Simulation summary

Calculations on TiNbS2 (P-6m2) with PBEsol yield a resistivity at 300 K of 16 μΩ cm.

As measured, Zr2CS (P63/mmc) has a resistivity of 176 μΩ cm (211 MAX phase, hexagonal, ceramic, 99.2% dense, 293.15 K, four-probe). Calculations on zirconium carbosulfide MAX phase with PBEsol yield a resistivity at 300 K of 13 μΩ cm.

With PBEsol, we obtain for rhenium monosilicide (ReSi) (P2_13) a resistivity at 300 K of 61 μΩ cm.

With r2SCAN, we obtain for Pt4ZnGaSi (P4/mmm) a resistivity at 300 K of 5 μΩ cm.

With r2SCAN, we obtain for YSiH (Cmcm) a resistivity at 300 K of 18 μΩ cm.

Calculations on Sc4SnCN2 (P3m1) with PBEsol yield a resistivity at 300 K of 29 μΩ cm.

With r2SCAN, we obtain for BaIn2Ga2 (I4/mmm) a resistivity at 300 K of 20 μΩ cm.

Calculations on Li2PdAu (Fm-3m) with r2SCAN yield a resistivity at 300 K of 4 μΩ cm.

With r2SCAN, we obtain for La2Cu2I (P-6m2) a resistivity at 300 K of 88 μΩ cm.

With PBEsol, we obtain for YCoAl5 (P4/mmm) a resistivity at 300 K of 10 μΩ cm.

With r2SCAN, we obtain for ordered Ti2Ge0.5Si0.5N (P-6m2) a resistivity at 300 K of 18 μΩ cm.

With PBEsol, we obtain for RhSn (P-62m) a resistivity at 300 K of 6 μΩ cm.

With r2SCAN, we obtain for NiAuSn2 (P6_3/mmc) a resistivity at 300 K of 14 μΩ cm.

With PBEsol, we obtain for LiPt2Cu (Pmm2) a resistivity at 300 K of 6 μΩ cm.

With r2SCAN, we obtain for Ti2ReIr (Fm-3m) a resistivity at 300 K of 7 μΩ cm.

Measurements on Nb3Sb (Pm-3n) find a resistivity of 70 μΩ cm (single crystal, 295 K, spot-welded leads). Calculations on Nb3Sb (Pm-3n) with PBEsol yield a resistivity at 300 K of 65 μΩ cm.